Formula, Symmetry, System, experiment, Method, Result
rhombohedral TlFeO3, R3m, -, TlFeO3 (Pnma): volume = 11.28 Å³/atom (diffraction), r2SCAN, volume per atom 12.5 Å3/atom
AlRuO3, P21/c, -, -, r2SCAN, ΔHf -2.10 eV per atom
K2Ba2SCl4, Cm, -, -, r2SCAN, volume per atom 31.6 Å3/atom
rhombohedral Fr2NiFeO4, R-3, -, -, r²SCAN+U, shear elastic modulus 27 GPa; modulus of elasticity 71 GPa
Cu5Ge2Sb5, P3, no spin, -, r²SCAN+rVV10, theoretical E_gap 0.00 eV
orthorhombic Cs4PH2I3, Fmm2, -, -, diffusion Monte Carlo on cohesion (with LDA's fixed nodes), DMC atomization energy per atom 2.78 eV per atom
monoclinic Sr3La2As4, P2_1/c, -, -, r2SCAN, volume per atom 29.9 Å3/atom
orthorhombic SrHfPtAu2, Pnma, -, -, r2SCAN, volume per atom 23.2 Å3/atom